Ni3IrGe2Si2 (space group I4mm), -3% uniaxial deformation along [110], cell otherwise fixed | GGA-PBE | mean distance to the nearest neighbour: 2.417 Å | shortest distance from Si to its first shell of neighbours: 2.435 Å | longest distance from Si to its first shell of neighbours: 2.467 Å
ilmenite-type MnNiO3 (space group R-3), -2.4% equibiaxial strain in (11-20) | GGA-PBEsol | largest spin moment on one atom: 2.397 μB | mean in-plane stress, positive in tension: -9.583 GPa; vs experiment: unstrained MnNiO3 (R-3): ordered moment 2.2 μB (for Mn, neutron diffraction)
cubic HfO2 (space group Fm-3m) | TPSS | computed band gap: 3.93 eV; vs experiment: HfO2 (phase not stated): band gap 5.5 eV
PtCo2Si6 (space group Immm) | GGA-PBEsol | density of states within about 0.2 eV of the Fermi level: 0.302 states/eV per atom
NbWS4 (space group Cm), -4.5% uniaxial deformation along [010], cell otherwise fixed | optB88-vdW | density of states within about 0.2 eV of the Fermi level: 0.537 states/eV per atom | energy relative to the unstrained cell: 27.61 meV/atom | uniaxial stress, positive in tension: -10.76 GPa
ZrNiAl (space group P-62m) | GGA-PBE | lattice constant a: 6.881 Å | lattice constant c: 3.529 Å | density: 6.090 g/cm³ | mean distance to the nearest neighbour: 2.587 Å | shortest distance from Al to its first shell of neighbours: 2.458 Å | longest distance from Al to its first shell of neighbours: 3.028 Å; vs experiment: a = 6.915 Å (X-ray diffraction)
ZrGe (space group Cmcm) | PW91 | density of states within about 0.4 eV of the Fermi level: 0.411 states/eV per atom
WMoSe3S, sheet | GGA-PBE (remark: doubtful) | electron affinity: 3.90 eV